First-principles data

r²SCAN run on Li3CuCl4 (I-42m, #121) (remark: without LO-TO splitting) finished: highest optical phonon frequency at Γ = 381 cm-1
r²SCAN run on Li2Ga2S2TeSe (C2, #5) finished: average high-frequency dielectric constant = 5.385, n_avg (long-wavelength limit, mean over directions) = 2.320
HSE run on LaN (P63/mmc, #194) finished: heat of formation = -1.34 eV/atom; vs experiment: LaN (NaCl type, Fm-3m): formation enthalpy -72 kcal/mol, or -1.56 eV/atom
HISS run on MnP-type NiSi (Pnma, #62), +0.75% uniaxial strain along [010] finished: atomic volume = 11.6 Å³ per atom; vs experiment: unstrained NiSi (Pnma): volume 12.09 Å³/atom (diffraction)
r²SCAN run on SrLaPdIn (F-43m, #216) finished: heat of formation = -0.53 eV/atom
r²SCAN run on Co2Ni2AsP (Imma, #74) (remark: doubtful: the average over energy may be far from the value at the Fermi level itself, and can even change the other way) finished: density of states within about 0.4 eV of the Fermi energy = 0.398 states/eV per atom
r2SCAN+D4 run on Lu2O3 (C2/m, #12) finished: average high-frequency dielectric constant = 4.155, n_avg (long-wavelength limit, mean over directions) = 2.038; vs experiment: Lu2O3 (C, Ia-3): refractive index 1.927 (at 589 nm); Lu2O3 (Ia-3): electronic permittivity 4
r²SCAN run on SrBiBS4 (C2/m, #12) finished: average high-frequency dielectric constant = 6.133, n_avg (long-wavelength limit, mean over directions) = 2.477
r2SCAN+D3(BJ)-ATM run on Hf3Zn2CdGa6 (C2/m, #12) finished: density of states within about 0.4 eV of the Fermi energy = 0.264 states/eV per atom, ΔE_mix vs. P4/mmm HfZnGa2 and P4/mmm HfCdGa2 = 10.29 meV per atom
PET-OMAD-S+D3(BJ) (machine-learned potential) run on alpha-ZrNBr finished: average lattice thermal conductivity at 300 K = 6.121 W/m-K, isotopically pure lattice thermal conductivity κ_pure at 300 K, averaged over x, y and z = 6.196 W/m-K
PET-MAD-S 1.6 (machine-learned potential) run on Y5LaN6 (C2/m, #12) finished: Voigt–Reuss–Hill shear modulus = 107.5 GPa, Hill-averaged Young's modulus = 258.0 GPa, νH = 0.200, longitudinal wave speed cL in a polycrystal = 6.896 km s⁻¹, polycrystalline transverse sound velocity = 4.224 km s⁻¹, Debye temperature from elastic constants = 558.8 K
SOGGA run on SnSi6C (Pm, #6) finished: atomic volume = 18.1 Å³ per atom
GGA-PBEsol run on CuCd2GaSe4 (I-4, #82), on the lattice of CuCd2GaS4 (remark: without LO-TO splitting) finished: highest optical phonon frequency at Γ = 305 cm-1
HSE06+D3(BJ) run on WSCl4 (P-1, #2), at 2 GPa finished: calculated direct gap Eg,dir = 2.597 eV
PBEsol+DMFT run on Cu3Au-type TiIr3, +2% biaxial strain in the (111) plane finished: largest long-lived d-shell local moment in the paramagnetic state = 0.059 Bohr magnetons, maximum equal-time d-shell moment = 1.563 Bohr magnetons, mass enhancement factor = 1.016
GGA-PBEsol run on ordered SnS0.8Se0.2 (R-3m, #166) finished: lowest zone-center optical phonon frequency (negative if imaginary) = 19.99 cm-1
PET-OMAD-S+D3(BJ) (machine-learned potential) run on inverse spinel MgGa2O4 (Imma, #74) finished: average lattice thermal conductivity at 300 K = 29.08 W/m-K, isotopically pure lattice thermal conductivity κ_pure at 300 K, averaged over x, y and z = 29.65 W/m-K; vs experiment: MgGa2O4 (spinel, Fd-3m): thermal conductivity 16.26 W/(m K) (single crystal, 298 K)
PBEsol+SOC run on Ce3GaN (Pm-3m, #221) finished: maximum atom-resolved spin moment = 0.483 Bohr magnetons, magnitude of the largest atomic orbital magnetic moment = 0.246 Bohr magnetons
M08-HX run on GaSi3C3N (Pm, #6) finished: calculated direct gap Eg,dir = 6.758 eV
HISS run on Al2Sn2Se3S (Fmm2, #42), -1.5% uniaxial strain along [010] finished: atomic volume = 25.5 Å³ per atom
HSE run on Heusler TiNi2In finished: density of states within about 0.2 eV of the Fermi energy = 0.608 states/eV per atom, mean Fermi speed = 3.998 10⁵ m/s
MACE-MPA-0 (machine-learned potential) run on MgYLu2O (P4/mmm) (remark: without LO-TO splitting) finished: highest optical phonon frequency at Γ = 334 cm-1
DFT-LDA run on Ru2IrNi2Al5 (P4mm, #99) finished: density of states within about 0.2 eV of the Fermi energy = 0.419 states/eV per atom
HSE06+D3 run on YHTeSe (Pm, #6) finished: lattice parameter along the a axis = 5.871 Å, cell parameter along the b axis = 4.257 Å, lattice constant c = 8.839 Å, volumetric mass density = 4.458 g/cc, mean distance to the closest neighbouring atom = 2.245 Å, conventional unit-cell parameter β = 91.27 deg
HSE06+D3(BJ) run on GeSn2S6 (R-3, #148) finished: calculated direct gap Eg,dir = 2.201 eV, direction-averaged hole mass mh (harmonic mean) = 0.935 m₀, Voigt–Reuss–Hill shear modulus = 28.91 GPa, Hill-averaged Young's modulus = 71.32 GPa, single-crystal elastic constant C11 = 158.3 GPa, single-crystal elastic constant C12 = 42.27 GPa
DFT-LDA run on InAlO3 (R32, #155) (remark: doubtful: it includes the strain energy of another functional's geometry) finished: heat of formation = -2.62 eV/atom
r²SCAN run on CsKWO2F4 (Cm, #8), +3% biaxial strain in the (001) plane finished: lowest zone-center optical phonon frequency (negative if imaginary) = 31.99 cm-1, average high-frequency dielectric constant = 2.361, n_avg (long-wavelength limit, mean over directions) = 1.536
r²SCAN run on YAu4Sn (P6/mmm, #191) finished: atomic volume = 20.7 Å³ per atom
PET-OMAD-S (machine-learned potential) run on Cu3AsSe4 (P-43m) (remark: without LO-TO splitting) finished: highest optical phonon frequency at Γ = 212 cm-1
TM run on TiMo2CN2 (I4mm, #107) finished: heat of formation = -0.66 eV/atom
HSE12 run on Ag2ZnSiO4 (Pc, #7), -1% uniaxial strain along [001] finished: calculated direct gap Eg,dir = 2.801 eV, total energy per atom referenced to zero strain = 0.340 meV per atom, σ (uniaxial, tension positive) = -0.798 GPa
GGA-PBEsol run on BSiAsN4 (R3, #146) finished: direction-averaged hole mass mh (harmonic mean) = 1.265 m₀, Voigt–Reuss–Hill shear modulus = 64.65 GPa, Hill-averaged Young's modulus = 173.8 GPa, single-crystal elastic constant C11 = 376.3 GPa, single-crystal elastic constant C12 = 106.3 GPa